Li1 Mg1 Sn1 (space group F-43m) by PBE → stiffness matrix element C44 14.79 GPa, isotropic Poisson ratio (VRH) 0.327, isotropic aggregate V_P 3.695 km s⁻¹, S-wave velocity of the polycrystalline material 1.875 km s⁻¹, Θ_D (elastic) 222.9 K
Ag1 Al2 Ni1 (space group P-6m2) by LDA → average electron speed at the Fermi level 7.273 10⁵ m/s
Cd6SSe2Te3 (space group Cm), -2.25% biaxial strain in the (001) plane by PET-OMAD-S (machine-learned potential) → E_strained − E_unstrained 5.493 meV/atom, average in-plane stress (σ_xx + σ_yy)/2 (tensile > 0) -1.298 GPa
C1 Ga2 S1 (space group P3m1), (10-10) biaxial strain, ε = +1.2% by PBEsol (remark: doubtful) → average nearest-neighbor distance ⟨d_NN⟩ 2.093 Å, minimum first-shell distance around Ga 1.982 Å, longest Ga–X distance (X = first-shell neighbor) 2.061 Å
Hf1 O8 Ti1 Zr2 (space group Pmm2) by WC (remark: doubtful: it includes the strain energy of another functional's geometry) → heat of formation -3.4 eV/atom
aluminum nitride by CHGNet 0.3.0 (machine-learned potential) → volume 11 Å^3/atom; vs experiment: volume = 10.43 Å³/atom (diffraction)
Cd1 Ge1 O6 Si1 Zn1 (space group R3) by MACE-MPA-0 (machine-learned potential) → bulk modulus B_0 101 GPa
gallium nitride, external pressure of 10 GPa by HSE06 → calculated direct band gap 3.609 eV; vs experiment: GaN (2H, P63mc) at ambient pressure: band gap = 3.4 eV
Cu2 In1 O4 Sc1 (space group P2/m) by PBEsol → bulk modulus B_0 140 GPa
Cd4 Na1 P3 (space group R-3m) by LDA → calculated VBM–CBM gap 0.0 eV; vs experiment: Cd4 Na1 P3 (R-3m): band gap = 1.0 eV (nanostructure, diffuse reflectance)
Sm2Fe9Co6Al2 (space group R-3m) by PBE → length of lattice vector a 8.415 Å, c 12.58 Å
Cd1 Ni1 Te4 Ti1, isolated sheet, +0.5% in-plane biaxial strain by WC → average DOS within approximately ±0.2 eV of the Fermi level 0.818 states/eV per atom, largest local magnetic moment (spin contribution) 0.009 μB
Fe4 Mn1 Pt5 (space group P2/m) by r2SCAN+rVV10 (remark: not the ground state; doubtful: it includes the strain energy of another functional's geometry) → heat of formation -0.4 eV/atom
Au1 Pt1 (space group R-3m) by r²SCAN → average DOS within approximately ±0.2 eV of the Fermi level 0.519 states/eV per atom, average electron speed at the Fermi level 7.029 10⁵ m/s
Ag3 Al2 In3 (space group P-6m2) by PET-MAD-S 1.6 (machine-learned potential) (remark: without LO-TO splitting) → maximum zone-center phonon frequency (no LO-TO splitting) 232 cm^-1
palladium oxide (space group Fm-3m) by PBEsol → average DOS within approximately ±0.2 eV of the Fermi level 0.621 states/eV per atom, average electron speed at the Fermi level 6.607 10⁵ m/s, arithmetic mean of the Voigt and Reuss shear moduli 17.89 GPa, VRH-averaged elastic modulus E 52.16 GPa, isotropic Poisson ratio (VRH) 0.458
O8 Sc1 Ta2 Y1 (space group P2) by PBEsol → length of lattice vector a 4.961 Å, lattice parameter b 5.651 Å, c 5.178 Å, volumetric mass density 7.149 g/cm³, average nearest-neighbor distance ⟨d_NN⟩ 1.965 Å, β (conventional cell) 93.41 degrees
Al3 Ga2 In1 N6 (space group P31m) by r2SCAN+D3(BJ) → bulk modulus B_0 197 GPa
ordered Sn₀.₁₂₅Si₀.₈₇₅C (space group P3m1), uniaxially strained by -3% along [0001] by GFN1-xTB (tight binding) → volume 11 Å^3/atom
NaCo3F7 (space group C2/c) by PBE+U → net magnetic moment μ 0.8 Bohr magnetons per atom
rutile germanium dioxide, uniaxially strained by +0.8% along [100] by GW (G0W0@PBE) → calculated direct band gap 3.029 eV; vs experiment: unstrained GeO2 (rutile, P42/mnm): band gap = 4.68 eV (10 K, optical absorption)
Bi1 K1 O6 Zr2 (space group Pmm2) by SevenNet-0 (machine-learned potential) → heat of formation -2.6 eV/atom
Nb1 Se3 Te1 W1 (space group P3m1) by PBE+D3(BJ) → stiffness matrix element C33 69.53 GPa, stiffness matrix element C44 16.84 GPa, isotropic Poisson ratio (VRH) 0.272
As2 C1 Ca3 Hf1 (space group P-6m2) by PBE → heat of formation -0.5 eV/atom